## magnesium mercury zinc selenide MgHg2Zn2Se5 (I-4m2, #119)
PET-OMAD-S (machine-learned potential) results
bulk modulus B: 54 GPa

## BaAg2PbSSe3 (Cm)
MACE-MPA-0 (machine-learned potential) results
bulk modulus B: 36 GPa

## Pt7Ni (Fm-3m)
MACE-MPA-0 (machine-learned potential) results
bulk modulus B: 244 GPa

## calcium boride CaB6 (Pm-3m, #221)
PET-MAD-S 1.6 (machine-learned potential) results
bulk modulus B: 139 GPa
experiment: bulk modulus 170 GPa (powder, synchrotron XRD in a diamond anvil cell at room temperature)

## Au4NiGa (Cmmm)
PBEsol results
bulk modulus B: 167 GPa

## Ag-Ni-Sn compound AgNi4Sn (F-43m, #216)
SevenNet-l3i5 (machine-learned potential) results
bulk modulus B: 168 GPa

## Sn2CdS3 (I4/mmm)
LDA results
bulk modulus B: 63 GPa

## Sc-Re compound ScRe5 (C2/m, #12)
r2SCAN results
bulk modulus B: 292 GPa

## lead silicide PbSi4 (Imm2, #44), constrained to the SnSi4 lattice
PBEsol results
bulk modulus B: 81 GPa

## MgPt4Ag (F-43m)
PET-OMat-S (machine-learned potential) results
bulk modulus B: 155 GPa

## hafnium tin silicide Hf6SnSi (Pm-3, #200), constrained to the Hf6WSi lattice
PBEsol results
bulk modulus B: 142 GPa

## Sr-Ir-In compound SrIr3In2 (P6/mmm, #191)
SevenNet-0 (machine-learned potential) results
bulk modulus B: 118 GPa

## In3Al3P2As4 (P3m1, #156)
SevenNet-l3i5 (machine-learned potential) results
bulk modulus B: 58 GPa

## SrSiF (R-3m, #166)
SevenNet-l3i5 (machine-learned potential) results
bulk modulus B: 58 GPa

## Sc-Mn-Ni compound Sc2MnNi (P4/mmm, #123)
PET-OMat-S (machine-learned potential) results
bulk modulus B: 78 GPa

## MgCd5S3Te3 (P3m1, #156), constrained to the MgHg5S3Te3 lattice
PBEsol results
bulk modulus B: 44 GPa

## LuFeSi (P4/nmm)
r2SCAN results
bulk modulus B: 117 GPa

## Nb2Ti3Si4 (P21/c)
PET-OMAD-S (machine-learned potential) results
bulk modulus B: 158 GPa

## barium strontium iodide Ba2SrI6 (P-62m, #189)
PBEsol results
bulk modulus B: 27 GPa

## PtPd2Sn (P4/mmm)
PET-MAD-S 1.6 (machine-learned potential) results
bulk modulus B: 146 GPa

## magnesium cadmium mercury sulfide MgCdHg2S4 (Pmm2, #25)
r2SCAN results
bulk modulus B: 59 GPa

## NbMn2S6 (C2/m)
rVV10 results
bulk modulus B: 42 GPa

## francium mercury phosphide Fr4HgP2 (R-3m, #166)
r2SCAN results
bulk modulus B: 14 GPa

## VO2 (Fm-3m)
r2SCAN results
bulk modulus B: 274 GPa
experiment: VO2 (monoclinic M1, P21/c): bulk modulus 194 GPa (single crystal, 300 K, single-crystal XRD equation of state)

## Sr-Cu-Sn compound SrCu4Sn2 (I4/mcm, #140)
PET-OMat-S (machine-learned potential) results
bulk modulus B: 76 GPa

## Fe-Sn-Ni compound FeSnNi6 (P4/mmm, #123)
MACE-MPA-0 (machine-learned potential) results
bulk modulus B: 187 GPa

## In4GeSb2Se (I-42m, #121)
PET-MAD-S 1.6 (machine-learned potential) results
bulk modulus B: 46 GPa

## W2Fe6SiGe3 (I4mm, #107)
MACE-MPA-0 (machine-learned potential) results
bulk modulus B: 219 GPa

## Pb (I4/mmm, #139)
LDA results
bulk modulus B: 53 GPa
experiment: Pb (fcc, Fm-3m): bulk modulus 43 GPa

## Ag-Au-Pd compound Ag4Au5Pd (P2/m, #10)
EAM (force field) results
bulk modulus B: 144 GPa

## manganese lead germanide Mn3PbGe2 (P6/mmm, #191)
PBEsol results
bulk modulus B: 135 GPa

## lutetium oxide Lu3O (P63/mcm, #193), constrained to the Sc3O lattice
SevenNet-0 (machine-learned potential) results
bulk modulus B: 170 GPa